Q: What does PBEsol give for AuLaO2 in P63/mmc?
A: The volume is 15 Å³/atom.

Task: estimate the PBEsol result for Ga2S2Te in I41md (-0.75% biaxial strain in the (110) plane).
Answer: volume 25 Å³/atom

Task: estimate the PBEsol result for AgLi$_2$AsS$_4$ in I-42m, No. 121.
Answer: hole eff. mass (directional harmonic avg.) 1.327 m_e, Hill-averaged shear modulus G$_H$ 13.74 GPa, Young's modulus E in the Hill approximation 37.13 GPa, elastic stiffness c11 58.65 GPa and elastic stiffness c12 41.95 GPa

Q: What does PET-OMAD-S (machine-learned potential) give for PdSn2 in Fm-3m?
A: The volume is 22 Å³/atom.
As measured, PdSn2 (I41/acd) has a volume of 21.37 Å³/atom (diffraction).

Q: What does LDA give for Ca$_3$GaO in Pm-3m, No. 221 (under biaxial strain of -0.8% in the (001) plane) (remark: doubtful: the k-mesh, or the interpolation on it, may be too coarse)?
A: The volume is 20 Å³/atom.

Task: estimate the r2SCAN+D3(BJ) result for InGaSeTe in P3m1, No. 156.
Answer: lattice parameter a 4.040 angstrom, length of lattice vector c 17.02 angstrom, ρ 5.400 g/cm³, average nearest-neighbour interatomic distance 2.628 angstrom, min. Se–1NN distance 2.555 angstrom and longest Se–X distance (X = first-shell neighbor) 2.649 angstrom

Task: estimate the PBEsol result for pyrite-type GeN$_2$ in Pa-3, No. 205 (remark: without LO-TO splitting).
Answer: ω$_{max}$(Γ) 993 cm⁻¹

Task: estimate the SCAN result for Ti2NbCoIr2Al6 in Amm2 (remark: doubtful: it includes the strain energy of another functional's geometry).
Answer: Ti$_3$CoIr$_2$Al$_6$–Nb$_3$CoIr$_2$Al$_6$ mixing energy (Cmmm endmembers as reference) -12.10 meV/atom

Task: estimate the r2SCAN result for ZnGa$_2$SiAs$_4$ in I-42m, No. 121 (under biaxial strain of -1% in the (100) plane).
Answer: volume 22 Å³/atom

Task: estimate the PET-OMat-S (machine-learned potential) result for WVIr2 in P4/mmm (remark: without LO-TO splitting).
Answer: ω$_{max}$(Γ) 272 cm⁻¹

Task: estimate the PBEsol result for CaAlF$_6$ in Fm-3m, No. 225 (-0.75% uniaxial strain parallel to [111]).
Answer: lowest optical phonon frequency at Γ (imaginary shown as negative) 45.22 cm⁻¹

Task: estimate the PET-OMAD-S (machine-learned potential) result for CSi$_7$ in Pmm2, No. 25.
Answer: volume 17 Å³/atom

Task: estimate the r2SCAN+D3(BJ) result for BaSr$_3$Ca$_2$O$_6$ in C2/m, No. 12 (remark: doubtful).
Answer: hole eff. mass (directional harmonic avg.) 0.847 m_e

Q: What does HSE06 give for BaOs2O6 in P-31m?
A: The elastic stiffness c33 is 98.48 GPa, the elastic stiffness c44 is 32.51 GPa, the Poisson's ratio (Voigt–Reuss–Hill average) is 0.396, the isotropic aggregate V$_P$ is 4.210 km s⁻¹, the transverse sound velocity v$_t$ of the polycrystalline aggregate is 1.745 km s⁻¹ and the Debye temperature from elastic wave velocities is 238.2 K.

Task: estimate the mTASK result for AlBN$_2$ in Pmc2$_1$, No. 26 (under biaxial strain of -0.5% in the (001) plane).
Answer: calculated band gap E$_g$ 5.8 eV

Task: estimate the HSE06 result for MnSe in R-3m, No. 166.
Answer: calculated band gap E$_g$ 2.3 eV
In experiments on MnSe (NaCl type, Fm-3m), the band gap is 2.5 eV.